According to GW (G0W0@PBE), HfZrS$_3$Se [P3m1] (biaxially strained by +3.6% in the (0001) plane) has a computed band gap of 1.53 eV. At the DFT (PBEsol) level, DyFeCo$_4$ [P$\bar{6}$m2] (biaxially strained by +1% in the (0001) plane) shows a lattice constant a of 4.871 Å, a lattice constant c of 3.882 Å, a density of 9.455 g/cm³, a mean distance to the nearest neighbour of 2.463 Å, a shortest distance from Co to its first shell of neighbours of 2.391 Å and a longest distance from Co to its first shell of neighbours of 2.452 Å. At the DFT (PBE) level, beta-SrSi$_2$ shows a formation energy of -0.37 eV per atom. When SrSi2 (I41/amd) is measured, the formation enthalpy is -120.9 kJ/mol (298 K, Knudsen effusion mass spectrometry and weight loss). According to B3PW91, In$_2$GaAlSb$_4$ [P$\bar{4}$m2] has a computed band gap of 1.06 eV. According to DFT (PBEsol), Ga$_4$PN$_3$ [P$\bar{4}$3m] (biaxially strained by +2% in the (111) plane) has a computed band gap of 0.00 eV. At the DFT (r2SCAN) level, FeB-type TiSi [Pnma] (ε_[100] = -1%, uniaxial) shows a computed band gap of 0.00 eV. As measured, unstrained TiSi (Pnma) has a band gap of 0 eV (metallic, no gap). At the PBE+D3(BJ) level, CdSe [P$\bar{6}$m2] shows a density of states within about 0.4 eV of the Fermi level of 0.333 states/eV per atom and an energy relative to the wurtzite structure of 246.9 meV/atom. According to SevenNet-l3i5 (machine-learned potential), CsKSnF$_6$ [P3m1] has a lowest optical phonon at the zone centre (negative if imaginary) of -30.92 cm⁻¹. At the mBJ level, Pb2SrTi3O9 [Amm2] shows an electron effective mass of 0.99 electron masses. According to DFT (PBE), Sr$_2$MoO$_4$ [I4/mmm] (pressurized to 6 GPa) has a volume of 13.9 Å³ per atom. According to DFT (PBE), HfZrN2 [P4/mmm] (+3% biaxial strain in the (001) plane) has a volume of 12.5 Å³ per atom. At the DFT (PBEsol) level, W$_2$MoN$_3$ [R3] (biaxially strained by +0.8% in the (0001) plane) shows a strain normal to the (0001) plane of -0.620 %. At the DFT (PBEsol) level, NiCu [P$\bar{6}$m2] shows a mean Fermi velocity of 3.468 10⁵ m/s. According to PBE+D3(BJ), ordered GaTe$_{0.5}$Se$_{0.5}$ [P$\bar{6}$m2] (ε_[1$\bar{1}$00] = +0.8%, uniaxial) (remark: without LO-TO splitting) has a highest zone-center phonon of 293 cm⁻¹. According to PW91, Cu has a density of states within about 0.2 eV of the Fermi level of 0.296 states/eV per atom and a mean Fermi velocity of 10.99 10⁵ m/s. According to RPBE, a sheet of TaMoTe$_4$ has a work function of 4.86 eV.